{"compound": "Y4V3GaO12", "space_group": "P-1", "method": "MACE-MPA-0 (machine-learned potential)", "volume [A^3/atom]": 11.7}
{"compound": "TaNb3Ni8", "space_group": "P3m1", "system": "+1% biaxial strain in the (10-10) plane", "method": "r2SCAN", "volume [A^3/atom]": 12.8}
{"compound": "Y2Re2CSi2", "space_group": "C2/m", "system": "at 12 GPa", "method": "MACE-MPA-0 (machine-learned potential)", "volume [A^3/atom]": 15.9}
{"compound": "SrTa2O6", "space_group": "P4/mmm", "system": "+1% biaxial strain in the (001) plane", "method": "PET-OMAD-S (machine-learned potential)", "volume [A^3/atom]": 13.9, "expt.": "unstrained SrTa2O6 (Pnma): volume = 13.12 Å³/atom (diffraction)"}
{"compound": "K2NaGeOF5", "space_group": "I4mm", "system": "+1.5% biaxial strain in the (110) plane", "method": "r2SCAN", "volume [A^3/atom]": 14.1}
{"compound": "Na3AlF6", "space_group": "I4/mmm", "system": "at 5 GPa", "method": "TPSS", "volume [A^3/atom]": 13.3, "expt.": "Na3AlF6 (P21/c) at ambient pressure: volume = 11.79 Å³/atom (295 K, diffraction)"}
{"compound": "SrMoS4", "space_group": "I41/amd", "method": "HSE06", "volume [A^3/atom]": 29.3}
{"compound": "Fe2GaC", "space_group": "P-6m2", "method": "PBEsol", "volume [A^3/atom]": 10.3}
{"compound": "Co4Ni3Ag", "space_group": "P-4m2", "method": "PBEsol", "volume [A^3/atom]": 11.1}
{"compound": "WCu7", "space_group": "Fm-3m", "method": "PBEsol", "volume [A^3/atom]": 12.1}
{"compound": "Heusler FeCo2Ge", "system": "-2% biaxial strain in the (110) plane", "method": "SOGGA", "volume [A^3/atom]": 10.9}
{"compound": "Y2CuGe6", "space_group": "Amm2", "method": "PBEsol", "volume [A^3/atom]": 18.9}
{"compound": "MgMn2B2", "space_group": "I4/mmm", "method": "HSE06", "remark": "doubtful: it relaxed to a cell whose proportions differ from the given one's by over 8%", "volume [A^3/atom]": 12.4}
{"compound": "RbCaSbBr6", "space_group": "P-31c", "method": "PET-OMat-S (machine-learned potential)", "volume [A^3/atom]": 41.2}
{"compound": "BeCu4S5", "space_group": "R3m", "system": "+1% biaxial strain in the (11-20) plane", "method": "r2SCAN", "volume [A^3/atom]": 16.8}
{"compound": "SnGe3", "space_group": "Imm2", "method": "r²SCAN+rVV10", "volume [A^3/atom]": 25.4}
{"compound": "PdNi2B", "space_group": "Cmcm", "system": "-1% biaxial strain in the (001) plane", "method": "PBEsol", "volume [A^3/atom]": 10.1}
{"compound": "MnPt2Al", "space_group": "Cmmm", "method": "r2SCAN", "remark": "not the ground state", "volume [A^3/atom]": 14.6}
{"compound": "alpha-MoB2", "space_group": "P6/mmm", "system": "-1% uniaxial strain along [1-100]", "method": "PBEsol", "volume [A^3/atom]": 8.6, "expt.": "unstrained MoB2 (P6/mmm): volume = 8.14 Å³/atom (diffraction)"}
{"compound": "PdNi4Cu4In3", "space_group": "P3m1", "system": "at 6 GPa", "method": "HSE06", "volume [A^3/atom]": 13.2}
{"compound": "AuIn", "space_group": "P4/mmm", "method": "rSCAN", "volume [A^3/atom]": 20.7}
{"compound": "PdAl2", "space_group": "Fm-3m", "system": "at 4 GPa", "method": "r2SCAN", "volume [A^3/atom]": 16.6}
{"compound": "BeK2F4", "space_group": "I-42m", "method": "r2SCAN", "volume [A^3/atom]": 17.2, "expt.": "BeK2F4 (Pnma): volume = 14.41 Å³/atom (diffraction)"}
{"compound": "Hf2Ti2Al3", "space_group": "P6/mmm", "system": "+1.5% uniaxial strain along [1-100]", "method": "PBEsol", "volume [A^3/atom]": 17.4}